InAl3N4 [Pm]
functional: PBEsol0
calculated electronic band gap: 3.9 eV

hexagonal GST [P-3m1], +2.4% shear strain between [0001] and [1-100]
functional: HSE06@PBE
calculated electronic band gap: 0.5 eV
measured: unstrained Ge2Sb2Te5 (hexagonal, P-3m1): optical gap 0.5 eV

SnS [F-43m]
functional: r2SCAN
remark: doubtful: the gap is so narrow that the bands may be crossed or inverted
calculated electronic band gap: 0.1 eV
measured: SnS (orthorhombic): band gap 1.09 eV (indirect, bulk)

tantalum nickel selenide, two-dimensional (2D) nanosheet, on the lattice of Ta2NiS5
functional: PBEsol
calculated electronic band gap: 0.0 eV

In4GaNAs4 [I4mm]
functional: r2SCAN
calculated electronic band gap: 0.0 eV

o-hafnia [Pca2_1], -1% uniaxial strain along [100]
functional: HSE06@PBE
calculated electronic band gap: 6.3 eV
measured: unstrained HfO2 (monoclinic, P21/c): band gap 5.8 eV

portlandite (CaH2O2), +4.5% biaxial strain in the (0001) plane, other dimensions held
functional: HSE06
calculated electronic band gap: 5.5 eV

zinc-blende cadmium sulphide
functional: PBE
calculated electronic band gap: 1.0 eV
measured: band gap 2.42 eV (sphalerite, 298 K)

calcium fluoride [Fm-3m]
functional: PBEsol
calculated electronic band gap: 7.2 eV
measured: band gap 12.0 eV

ScAlSi2O7 [C2]
functional: LDA
calculated electronic band gap: 4.6 eV

Zr2SnTiO8 [I-42m]
functional: HSE06
calculated electronic band gap: 3.6 eV

Ta3VSe10 [P-4]
functional: PBEsol
remark: doubtful: the gap is so narrow that the bands may be crossed or inverted
calculated electronic band gap: 0.1 eV

Cd3SeTe2 [C222]
functional: r2SCAN+D3(BJ)
calculated electronic band gap: 0.4 eV

SnGeO2 [P4/nmm], +1.5% biaxial strain in the (001) plane
functional: rev-vdW-DF2
calculated electronic band gap: 1.1 eV

GeZrO3 [Amm2], on the lattice of GeSnO3
functional: HSEsol
calculated electronic band gap: 3.5 eV

WHfCSi [R3m], on the lattice of WTiCSi
functional: LDA
calculated electronic band gap: 0.0 eV

Sr3HfTi2O9 [P4/mmm]
functional: LAK
calculated electronic band gap: 2.4 eV

Co3Ni3Sn4S4 [Cm], +1.6% biaxial strain in the (001) plane
functional: PBEsol
calculated electronic band gap: 0.0 eV

ScAgSe2 [R3m]
functional: LDA
calculated electronic band gap: 0.6 eV

GeSiO4 [F-43m], on the lattice of SnSiO4
functional: PBE
calculated electronic band gap: 1.8 eV

silver diphosphide [P2_1/c]
functional: PBE0
calculated electronic band gap: 2.0 eV

MgFeF4 [Cmmm], -1.5% uniaxial strain along [001]
functional: rSCAN
calculated electronic band gap: 0.0 eV

RuNiCu [Fmm2]
functional: PBEsol
calculated electronic band gap: 0.0 eV

cesium bismuthide [Fm-3m]
functional: PBEsol
calculated electronic band gap: 0.4 eV
measured: band gap 0.55 eV (β)